Simulation summary

chalcopyrite copper indium selenide by r2SCAN → heat of formation -0.56 eV per atom [experimental value: formation enthalpy = -200 kJ/mol]
Bi₄O₃(BO₃)₂ (space group P2₁/c, No. 14) by HSE06 → heat of formation -1.61 eV per atom
geversite (platinum diantimonide) by HSE06, corrected for spin-orbit coupling → heat of formation -0.60 eV per atom [experimental value: formation enthalpy = -161 kJ/mol (at 298 K, by direct synthesis calorimetry)]
Hf₅Sn₃ (space group P6₃/mcm, No. 193) by r²SCAN+rVV10, corrected for spin-orbit coupling → heat of formation -0.47 eV per atom
NiAs-type PtSn (space group P63/mmc) by revPBE+D3 → heat of formation -0.53 eV per atom [experimental value: formation enthalpy = -0.607 eV per atom (give or take 0.022, at 298 K, by direct calorimetry)]
Pb₂V₂O₅(SeO₃)₂ (space group P-1, No. 2) by r²SCAN+D3 → heat of formation -1.71 eV per atom
cubic europous fluoride by r²SCAN+D4 → heat of formation -4.12 eV per atom [experimental value: formation enthalpy = -1188 kJ/mol]
C15 MgCu₂ by MACE-MPA-0 (a learned potential that was trained on PBE), at its own relaxed structure and not DFT's → heat of formation -0.14 eV per atom [experimental value: formation enthalpy = -38.09 kJ/mol (calorimetry)]
Ag₇AsS₆ (space group P2₁3, No. 198) by HSE06 → heat of formation -0.16 eV per atom [experimental value: formation enthalpy = -201 kJ/mol (by electromotive force measurements)]
TlGaTe₂ (thallium gallium ditelluride) (space group I4/mcm, No. 140) by MS2 → heat of formation -0.34 eV per atom
BiCu₃S₃ (space group P2₁2₁2₁, No. 19) by PBEsol (remark: it relaxed far from the starting structure) → heat of formation -0.23 eV per atom [experimental value: formation enthalpy = -209.9 kJ/mol, or -0.3108 eV/atom (298 K, EMF)]
beryllonite (sodium beryllium phosphate) by PBE → heat of formation -2.45 eV per atom
Sr₂SnS₃F₂ (space group Pnma, No. 62) by BEEF-vdW → heat of formation -2.28 eV per atom
α-manganese(II) molybdate by vdW-DF-cx → heat of formation -1.87 eV per atom [experimental value: formation enthalpy = -290.7 kcal/mol (298 K)]
α-ditantalum carbide (space group P-3m1, No. 164) by r2SCAN → heat of formation -0.69 eV per atom [experimental value: formation enthalpy = -0.682 eV/atom (298 K)]
La₂O₂(SO₄) (lanthanum oxysulphate) (space group C2/c, No. 15) by SCAN → heat of formation -3.01 eV per atom
α-stannous sulfide by r²SCAN0 → heat of formation -0.46 eV per atom [experimental value: formation enthalpy = -101.8 kJ/mol (298 K)]
NbNi₃ (space group Pmmn, No. 59) by r2SCAN → heat of formation -0.28 eV per atom [experimental value: formation enthalpy = -130 kJ/mol (give or take 0.049, by calorimetry)]
orthorhombic potassium tetrathioantimonate by LDA → heat of formation -0.93 eV per atom
covellite CuS (space group P63/mmc) by BLYP → heat of formation -0.24 eV per atom [experimental value: formation enthalpy = -53.1 kJ/mol (298 K)]
CaI₂ (calcium diiodide) (space group P-3m1, No. 164) by RPBE → heat of formation -1.64 eV per atom [experimental value: formation enthalpy = -533.5 kJ/mol (single crystal, 298 K)]
AlB2-type titanium diboride by rev-vdW-DF2 → heat of formation -1.09 eV per atom [experimental value: formation enthalpy = -328 kJ/mol, or -1.13 eV/atom (298 K, calorimetry)]
cubic Laves phase GdAl₂ by optB88-vdW → heat of formation -0.55 eV per atom
rock-salt silver monobromide (space group Fm-3m, No. 225) by B3LYP → heat of formation -0.52 eV per atom [experimental value: formation enthalpy = -99.2 kJ/mol (298 K)]